DFT results

1. pre-perovskite PbTiO3, biaxially strained by +3% in the (001) plane: DFT (PBEsol) lattice parameter along the a axis 12.76 Å, c-axis length 3.718 Å, volumetric mass density 6.651 g/cm^3, avg. NN distance rNN 1.918 Å, smallest first-neighbour distance of titanium 1.774 Å, distance from Ti to its farthest first-shell neighbor 1.932 Å; vs measured: unstrained PbTiO3 (I4/m): a = 12.385, c = 3.82 Å (293 K, synchrotron powder diffraction); unstrained PbTiO3 (tetragonal, P4mm): density 7.95 g/cm³ (single crystal, 293 K)
2. FeCo2NiB4 [Pm, #6], biaxially strained by -1.5% in the (100) plane: DFT (PBE) lattice parameter along the a axis 3.986 Å, b 2.989 Å, c-axis length 5.170 Å, volumetric mass density 7.430 g/cm^3, avg. NN distance rNN 1.951 Å, smallest first-neighbour distance of nickel 2.116 Å
3. Tm3Fe11B4 [P6/mmm, #191]: DFT (PBE) lattice parameter along the a axis 5.008 Å, c-axis length 10.06 Å
4. BaCuF4 [Cmc2_1, #36]: DFT (PBEsol) lattice parameter along the a axis 4.344 Å, b 13.96 Å, c-axis length 5.579 Å, volumetric mass density 5.437 g/cm^3, avg. NN distance rNN 2.089 Å, smallest first-neighbour distance of copper 1.923 Å; vs measured: a = 4.476, b = 13.972, c = 5.551 Å (diffraction, on the paper's own axes)
5. PdNi3GeSi [Pmma, #51], at 4.5 GPa: DFT (PBE) lattice parameter along the a axis 4.967 Å, b 3.679 Å, c-axis length 8.078 Å, volumetric mass density 8.621 g/cm^3, avg. NN distance rNN 2.375 Å, smallest first-neighbour distance of palladium 2.416 Å
6. Pb2STe [Pmm2, #25], biaxially strained by +3% in the (100) plane: DFT (r2SCAN) lattice parameter along the a axis 4.326 Å, b 6.471 Å, c-axis length 4.746 Å, volumetric mass density 7.175 g/cm^3, avg. NN distance rNN 2.970 Å, smallest first-neighbour distance of sulfur 2.809 Å
7. WS2, sheet: DFT (PBEsol) lattice parameter along the a axis 3.146 Å, avg. NN distance rNN 2.399 Å, vertical distance between the top and bottom atoms 3.135 Å
8. InAuS3 [Cc]: DFT (PBEsol) lattice parameter along the a axis 5.884 Å, b 12.62 Å, c-axis length 6.424 Å, volumetric mass density 5.860 g/cm^3, avg. NN distance rNN 2.398 Å, β angle of the conventional unit cell 104.2 degrees